At the WC level, a sheet of Sb2SeTe2 (uniaxial ε = +1.5% along the shortest lattice translation) shows an electron effective mass of 0.10 electron masses. According to PBE+D3(BJ), rock-salt CsCl (Fm-3m) (remark: without LO-TO splitting) has a highest zone-center phonon of 98 cm⁻¹. As measured, CsCl (Pm-3m) has a highest zone-centre phonon of 101 cm⁻¹ (film, far-infrared transmission). According to DFT-PBEsol, TaAlAs (C2, monoclinic) has a density of states within about 0.2 eV of the Fermi level of 0.484 states/eV per atom. According to PET-OMat-S (machine-learned potential), marcasite FeTe2 (Pnnm) has a volume of 21.3 Å³ per atom. In the lab, it shows a volume of 21.44 Å³/atom (diffraction). At the PET-OMAD-S (machine-learned potential) level, PbNbO3 (Pm-3m) shows a volume of 13.2 Å³ per atom. According to MACE-MPA-0 (machine-learned potential), Na3MnCPO7 (P2_1/m, monoclinic) (uniaxially strained by +1.6% along [010]) has an energy relative to the unstrained cell of 0.728 meV/atom and a uniaxial stress, positive in tension of 1.135 GPa. At the DFT-r2SCAN level, CdZnSSe (P3m1) shows a formation energy of -0.80 eV per atom. At the DFT-PBE level, TiVO4 (Cmmm, orthorhombic) shows a volume of 10.4 Å³ per atom. At the revTPSS level, Ti4GaAl3 (Cmmm, orthorhombic) shows a density of states within about 0.2 eV of the Fermi level of 0.840 states/eV per atom. According to DFT-PBEsol, a sheet of MoSSe (+1.5% in-plane uniaxial strain perpendicular to the shortest lattice vector, other dimensions fixed) has a mean distance to the nearest neighbour of 2.437 Å, a height between the outermost atoms of 3.207 Å, a shortest distance from Mo to its first shell of neighbours of 2.399 Å and a longest distance from Mo to its first shell of neighbours of 2.522 Å. According to AM05, Na2Ba3Sr3 (R3m, rhombohedral) has a volume of 50.9 Å³ per atom. At the DFT-r2SCAN level, SnGe2C (P3m1, trigonal) shows a density of states within about 0.2 eV of the Fermi level of 0.393 states/eV per atom and a mean Fermi velocity of 8.092 10⁵ m/s.